Computed values

[PBEsol] SrPdAgGe2 in F222: volume per atom = 20.0 Å³/atom
[optB88-vdW] CdI2-type SiS2 in P-3m1: volume per atom = 18.5 Å³/atom [experiment: SiS2 (I-42d): volume = 21.34 Å³/atom (diffraction)]
[MS-PBEl] Ni6In2C in Fm-3m: volume per atom = 11.8 Å³/atom
[MS2] NaKH2 in R3m: volume per atom = 17.9 Å³/atom